Simulation summary

## ZnBe4Pd (space group F-43m)
DFT (r2SCAN) results
electrical resistivity of a square nanowire 8 nm wide at 300 K (r2SCAN): 36.6 μΩ-cm

## LaNaGeSe4 (space group I222)
r2SCAN+rVV10 results
theoretical bandgap energy: 1.08 eV

## BiPbO2Cl (space group Cmcm)
G0W0 with spin-orbit coupling results
theoretical bandgap energy: 3.17 eV
experimental value: optical gap 2.45 eV (at an unstated temperature, by diffuse reflectance, on a powder)

## Cu3K3P2 (space group Cmcm)
r2SCAN+rVV10 results
theoretical bandgap energy: 0.78 eV

## BeICl (space group Cmmm)
hybrid DFT (HSE06) results
theoretical bandgap energy: 5.27 eV

## MoTi3C4 (space group I4/mmm)
DFT (PBE) results
mass per unit volume: 5.88 g/cm3
formation energy with respect to competing phases: -5 meV per atom
cohesive energy per atom: 7.36 eV atom⁻¹
DOS at the Fermi level: 0.30 per eV per atom

## YSr2H7 (space group P3m1)
rev-vdW-DF2 results
net magnetization: 0.00 μB per atom

## KBaSb (space group P63/mmc)
G0W0 with spin-orbit coupling results
theoretical bandgap energy: 1.08 eV

## KGa5Sn8O16 (space group I-4)
r2SCAN with independent particles and HSE06's gap results
ε∞ (IPA): 3.58
V-number: 12.7
polarization anisotropy of the absorption onset: 0.19 eV
maximum theoretical power conversion efficiency (PCE) of a solar absorber layer 500 nm thick: 2.4 %
α at λ = 589 nm: 0.00 per μm

## hydrophilite (calcium chloride)
r2SCAN+rVV10 results
volume per atom: 27.4 Å³/atom
experimental value: volume 28.09 Å³/atom (diffraction)

## SnCd2Na2As (space group P4mm)
phonons alone in r2SCAN, at 300 K results
electronic mean free path ℓ at T = 300 K calculated with r²SCAN: 13.1 nm

## Ga2Sr3Se6 (space group C2/c)
r2SCAN+rVV10 with independent particles and HSE06's gap, at 589 nm results
birefringence at 589 nm (if below the direct band gap): 0.089
sub-direct-gap refractive index n(589 nm): 2.51

## ZrOSe (space group Pnma)
r2SCAN+rVV10 results
volume per atom: 18.3 Å³/atom

## TlInCl2 (space group Pmmn)
DFT (r2SCAN) results
ε∞ (r2SCAN): 5.38

## Cd2AgIr3Sc2 (space group P4/mmm)
DFT (r2SCAN) results
net magnetization: 0.00 μB per atom

## PdAgRb3O4 (space group Cmcm)
DFT (r2SCAN) results
ΔEf: -1.03 eV atom⁻¹

## Sr3InAs3 (space group Cm)
DFT (r2SCAN) results
volume per atom: 30.0 Å³/atom

## rock-salt thorium monophosphide
DFT (r2SCAN) results
Drude plasma frequency calculated with r2SCAN: 5.66 eV
electrical resistivity of a square nanowire 8 nm wide at 300 K (r2SCAN): 23.6 μΩ-cm
Ziman resistivity ρe-ph at T = 77 K (r²SCAN): 2.32 μΩ-cm
r2SCAN phonon-limited TCR at 300 K: 0.36 % per K
τ_Drude(300 K): 10.9 fs
ratio of the largest to the smallest principal resistivity calculated with r2SCAN: 1

## lanthanum oxybromide (space group P4/nmm)
optB86b-vdW results
volume per atom: 21.1 Å³/atom
experimental value: volume 21.31 Å³/atom (diffraction)

## InSb2O6 (space group P-31m)
DFT (PBEsol) results
volume per atom: 12.9 Å³/atom

## Sc2PbS4 (space group Pnma)
r2SCAN+rVV10 results
net magnetization: 0.00 μB per atom

## PdSbAs (space group P213)
DFT (r2SCAN) results
current spin polarization P (majority minus minority): 0.0 %

## thallium(I) oxide (space group P4_2/mnm)
HSE06 with spin-orbit coupling results
Eg (HSE06+SOC): 0.72 eV
VB-edge spin splitting Δv from HSE06: 0.000 meV
Rashba spin-orbit coupling parameter at the top of the valence band in HSE06: 0.00 eV Å
conduction-band-edge spin splitting calculated with HSE06: 0.000 meV
CBM Rashba splitting coefficient calculated with HSE06: 0.00 eV Å
valence-band-edge valley splitting calculated with HSE06: 0.000 meV

## Ir9Tm2B6 (space group P6/mmm)
DFT (r2SCAN) results
remark: 4f moments left out
net magnetization: 0.00 μB per atom